First-principles data

* cubic TeZn, (110) face, 10.7-Å-thick slab: LDA+U E_vac − E_VBM 5.5 eV [measured: ionisation energy = 5.75 eV ((110) face)]
* α-CdO₄S (space group Pmn2₁, No. 31), (100) face, 13.0-Å-thick slab: PBE E_vac − E_VBM 7.6 eV